DFT results

Al5P4As in Imm2 (at 4 GPa) was studied in HSE06, where its calculated minimum vertical band gap equals 2.040 eV.
Within HSE06, Rb₂Te₅ in C2/m is found to have a calculated minimum vertical band gap of 1.223 eV.
Within HISS, Ge₂P₂Te₅ in P-3m1 is found to have a calculated minimum vertical band gap of 0.514 eV.
SrIn₂P₂ in R-3m was studied in HSE06, where its calculated minimum vertical band gap equals 0.859 eV.
Ba₂PdH₄ in I4/mmm was studied in DD-PBE0, where its calculated minimum vertical band gap equals 2.659 eV.
Within r2SCAN0, Pb₂Hg₃Te₅ in I-4m2 is found to have a calculated minimum vertical band gap of 1.696 eV.
Ga₃Al₃P₄As₂ in Pmm2 was studied in AM05, where its calculated minimum vertical band gap equals 1.368 eV.
Within PBEsol, NaHgSbTe4 in I-4 is found to have a calculated minimum vertical band gap of 0.528 eV.
zinc-blende CdSe in F-43m (-2.4% uniaxial strain along [111], other dimensions held) was studied in HSE06, where its calculated minimum vertical band gap equals 1.493 eV. In the lab, unstrained CdSe (zincblende, F-43m) shows a band gap of 1.67 eV.
Within LDA, Lu₂S₂Te in Immm is found to have a calculated minimum vertical band gap of 2.062 eV.
ilmenite ZnSnO₃ (+1.5% biaxial strain in the (0001) plane) was studied in DD-r2SCANH, where its calculated minimum vertical band gap equals 4.253 eV. When unstrained ZnSnO3 (R-3) is measured, the band gap is 3.7 eV (powder, optical absorption).
Ba2BiSbO6 in R-3 (+2% biaxial strain in the (0001) plane) was studied in DD-RSH-CAM, where its calculated minimum vertical band gap equals 4.810 eV.
Within HSE06, TlScF₆ in R-3 is found to have a calculated minimum vertical band gap of 6.489 eV.
Cd₂SSe in Pmn2₁ was studied in r2SCANh, where its calculated minimum vertical band gap equals 1.750 eV.
In₃AlP₄ in Pmm2 was studied in GW (G0W0 from HSE06), where its calculated minimum vertical band gap equals 1.998 eV. Experiment gives In3AlP4 (alloy, P63mc) a band gap of 2.05 eV (nanostructure, 300 K, cathodoluminescence).
SnSi₃ in R-3m (+3% biaxial strain in the (0001) plane, other dimensions held) was studied in SCAN+rVV10, where its calculated minimum vertical band gap equals 0.273 eV.
CsNO2 in Amm2 was studied in PBEsol+D3, where its calculated minimum vertical band gap equals 2.457 eV.
Mg2ZnP2 in P3m1 (on the lattice of Mg2ZnAs2) was studied in r²SCAN, where its calculated minimum vertical band gap equals 1.471 eV.
Within r²SCAN, YVO₄ in P4/nbm is found to have a calculated minimum vertical band gap of 2.586 eV. Experiment gives YVO4 (I41/amd) a band gap of 3.5 eV (host of activated phosphor).
Within rVV10, SbBr₃ in P-1 (at 4 GPa) is found to have a calculated minimum vertical band gap of 1.898 eV.
Within HSE06, SnGe₃STe₃ in Pm is found to have a calculated minimum vertical band gap of 0.333 eV and a hole effective mass (harmonic mean over directions) of 0.099 m₀.
ScSbSe₃ in P2₁/m (-1% uniaxial strain along [100]) was studied in HSE06+D3(BJ), where its calculated minimum vertical band gap equals 1.322 eV, its E_strained − E_unstrained equals 0.606 meV atom⁻¹ and its longitudinal stress in uniaxial tension (+) or compression (−) equals -0.765 GPa.
Within GAM, Na₂MgZnAs₂ in P-4m2 (remark: doubtful: the gap is so narrow that the bands may be crossed or inverted) is found to have a calculated minimum vertical band gap of 0.052 eV.
AuS₂Cl in C222₁ (on the lattice of AuS2Br) was studied in DSH, where its calculated minimum vertical band gap equals 2.324 eV.
BaMgS₂O₈ in P-3m1 was studied in DD-r2SCANH, where its calculated minimum vertical band gap equals 10.08 eV.
BaBi2O6 in P-31m was studied in HSE06, where its calculated minimum vertical band gap equals 2.800 eV. As measured, it has a band gap of 1.93 eV (PbSb2O6 type).
CsTaF6 in Fm-3m was studied in SCAN, where its calculated minimum vertical band gap equals 7.176 eV.
Within evGW0@r2SCAN, NaLi₃B₂F₁₀ in C2/m (+1% biaxial strain in the (001) plane) is found to have a calculated minimum vertical band gap of 12.65 eV.
LiTiRhSi in F-43m was studied in AM05, where its calculated minimum vertical band gap equals 1.665 eV.
2H-WSe₂ (+4.5% shear strain between [11-20] and [0001]) was studied in HSE06+D3, where its calculated minimum vertical band gap equals 2.037 eV, its E_strained − E_unstrained equals 1.793 meV atom⁻¹ and its shearing stress (τ) equals 0.602 GPa. When unstrained WSe2 (2H, P63/mmc) is measured, the smallest direct gap is 1.71 eV (77 K, A exciton transition energy, exciton binding not added).
Cd₄SSeTe₂ in P3m1 was studied in HSE06, where its calculated minimum vertical band gap equals 0.966 eV and its hole effective mass (harmonic mean over directions) equals 0.295 m₀.
Within HSE06, Al3PAs2 in Imm2 (at 8 GPa) is found to have a calculated minimum vertical band gap of 2.133 eV.